Computed values

ScPt5Sb (space group P4/mmm) | PET-OMat-S (machine-learned potential) | volume: 17.7 Å³/atom
β-tin (space group I4₁/amd, tetragonal), +1.2% strain applied along the [001] axis | r2SCAN | density of states within about 0.2 eV of the Fermi level: 0.445 states/eV per atom | mean Fermi velocity: 13.06 10⁵ m/s | energy relative to the unstrained cell: 0.637 meV/atom | uniaxial stress, positive in tension: 0.761 GPa
Sb₂Si₃S₉ (space group P6₃/m, hexagonal), (0001) biaxial strain, ε = +1% | HSE06+D3(BJ) | calculated band gap: 2.86 eV
tin(IV) sulfide, two-dimensional structure, biaxially strained in plane by +1.2% | PBEsol | electron effective mass: 0.37 m_e
Ag₂Ni₃Co₅ (space group Amm2, orthorhombic) | r2SCAN | magnetic moment: 1.12 μB/atom
Al₂Cu₂PtIrHf₂ (space group P4̄m2, tetragonal) | HSE06 | density of states within about 0.2 eV of the Fermi level: 0.378 states/eV per atom
Mn₃B₄ (space group Immm, orthorhombic) | PBEsol | volume: 7.7 Å³/atom [observed: volume = 8.24 Å³/atom (diffraction)]
CdMgTiSe4 (space group I-4) | MACE-MPA-0 (machine-learned potential) | volume: 29.0 Å³/atom
Sc4AsS4 (space group C2/m) | LDA | density of states within about 0.2 eV of the Fermi level: 0.265 states/eV per atom
TaBiBa₂O₆ (space group Pmm2, orthorhombic), -2% strain applied along the [010] axis | rSCAN (remark: doubtful) | hole mass (harmonic mean over directions): 1.093 m_e
Mg6ZnAl (space group Amm2) | r2SCAN | density: 2.458 g/cm³ | mean distance to the nearest neighbour: 3.035 Å | lattice constant a: 8.608 Å | lattice constant b: 6.136 Å | lattice constant c: 18.28 Å
Bi₂PbCa₄O₂ (space group Pmm2, orthorhombic) | PBEsol (remark: without LO-TO splitting) | highest zone-center phonon: 391 cm-1
ScLa₅As₆ (space group C2/m, monoclinic) | mBEEF (remark: doubtful: the gap is so narrow that the bands may be crossed or inverted) | calculated band gap: 0.12 eV
LaBiO2Te (space group P21/m) | r2SCAN | onset of strong absorption (10 per μm): 2.731 eV | reflectance at 589 nm: 27.97 % | refractive index at 589 nm: 3.245 | extinction coefficient at 589 nm: 0.002 | refractive index at 193 nm: 1.767 | extinction coefficient at 193 nm: 1.528
Rh₂RuHf₃ (space group P4/mmm, tetragonal), pressurized to 16 GPa | r2SCAN | change in volume: -6.680 %
BiSnAg (space group F4̄3m, cubic) | HSE06 (remark: doubtful: the k-mesh, or the interpolation on it, may be too coarse) | density of states within about 0.4 eV of the Fermi level: 0.405 states/eV per atom
TiK₂N₂ (space group P3̄m1, trigonal), (0001) biaxial strain, ε = +2.4% | rev-vdW-DF2 | density of states within about 0.2 eV of the Fermi level: 0.482 states/eV per atom | energy relative to the unstrained cell: 11.33 meV/atom | mean in-plane stress, positive in tension: 3.896 GPa
ZnTe (space group Pnma), at 2 GPa | r2SCAN | electron effective mass: 0.22 m_e [observed: ZnTe (cubic (Td), F-43m) at ambient pressure: electron mass = 0.12 m_e (single crystal)]
Al₂MnV (space group P4/mmm, tetragonal), (001) biaxial strain, ε = -1.5% | r2SCAN (remark: doubtful) | orbital moment of the most magnetic element: 0.017 μB | energy relative to the unstrained cell: 5.551 meV/atom | mean in-plane stress, positive in tension: -4.427 GPa
ordered Cs₀.₅Rb₀.₅KPtTe₂ (space group C2, monoclinic), (010) biaxial strain, ε = +1% | HSE06 | longest distance from Pt to its first shell of neighbours: 2.666 Å | strain normal to the (010) plane: -0.490 %
InTlKF₇ (space group Imma, orthorhombic), Imm2 ordered phase, 0% dissimilar pairs | r2SCAN | energy relative to the Amm2 order: -1.947 meV/atom
SrBaSbBr (space group R3m, rhombohedral), constrained to the BaSrSbI lattice | HSE06 | calculated smallest direct gap: 1.816 eV | elastic constant C11: 31.07 GPa | elastic constant C12: 14.66 GPa | elastic constant C13: 6.16 GPa | elastic constant C33: 22.79 GPa | elastic constant C44: 0.33 GPa
Mn2RuGaN (space group P4/mmm) | LDA (remark: doubtful: it includes the strain energy of another functional's geometry) | formation energy: -0.33 eV/atom
La₇O₅F₁₁ (space group C2, monoclinic) | SevenNet-l3i5 (machine-learned potential) | volume: 15.7 Å³/atom
C₄H₉NO₂Se (space group P1̄, triclinic), pressurized to 6 GPa | r2SCAN+D3(BJ) | volume: 7.3 Å³/atom
ordered InAl₀.₅Ga₀.₅Se₃ (space group R3m, rhombohedral), -0.75% strain applied along the [112̄0] axis | rev-vdW-DF2 | volume: 25.8 Å³/atom
HgIrTe₄ (space group P2/m, monoclinic) | PBEsol | lowest optical phonon at the zone centre (negative if imaginary): 46.37 cm⁻¹
CuPt₅P (space group P4/mmm, tetragonal), -1.2% strain applied along the [100] axis | r2SCAN | lattice constant c: 6.953 Å | density: 17.11 g/cm³ | mean distance to the nearest neighbour: 2.511 Å | shortest distance from Cu to its first shell of neighbours: 2.733 Å | longest distance from Cu to its first shell of neighbours: 2.802 Å | mean transverse strain: 0.516 %
MoPt2 (space group Immm), -1% biaxial strain in the (010) plane | PBEsol+DMFT | largest lasting moment of a d shell in the paramagnet: 0.093 μB | largest instantaneous moment of a d shell: 1.782 μB | mass enhancement of the quasiparticles: 1.079
tantalum metal (space group Fd3̄m, cubic) | TM | density of states within about 0.2 eV of the Fermi level: 1.086 states/eV per atom
BiIrLaO₆ (space group P3̄1c, trigonal) | BLYP | density of states within about 0.4 eV of the Fermi level: 0.431 states/eV per atom | spin polarisation near the Fermi level: -26.98 % | largest spin moment on one atom: 0.573 μB
germania (space group C2/m, monoclinic) | PBEsol | volume: 21.5 Å³/atom [observed: GeO2 (P42/mnm): volume = 9.21 Å³/atom (diffraction)]